Calculated properties

Compound & Symmetry & System & Functional & Remark & Result & observed \\
\hline
ordered CoGe$_{0.5}$Si$_{0.5}$ & P2$_1$ & sheared by +3.6% between the [010] and [100] axes & PBE & - & calculated bandgap energy 0.0 eV & - \\
Sn$_2$Cu$_3$Ag$_3$ & Pm & under biaxial strain of -1.5% in the (001) plane & PBEsol & - & volume 16 Å3/atom & - \\
Cu & Fm$\bar{3}$m & uniaxially strained by +1% along [111] & r2SCAN & - & volume 12 Å3/atom & unstrained Cu (Fm-3m): volume 11.60 Å³/atom (diffraction) \\
Ti$_3$NbSi$_2$Ge$_2$ & Pmmm & - & PBE & doubtful: it includes the strain energy of another functional's geometry & E$_{form}$ -0.4 eV/atom & - \\